According to revTPSS, orthorhombic B15 Na1 (space group Imma, No. 74) has a volume of 8 Å³ per atom. In experiments on it, the volume is 7.92 Å³/atom (diffraction).

At the LAK level, α-Sm (space group R-3m, No. 166) shows a longitudinal speed of sound of 3.13 km/s, a transverse speed of sound of 1.83 km/s and a Debye temperature of 180 K. Experiment gives it a longitudinal speed of sound of 2.89 km/s, a transverse speed of sound of 1.64 km/s and a Debye temperature of 169 K (compiled low-temperature limit).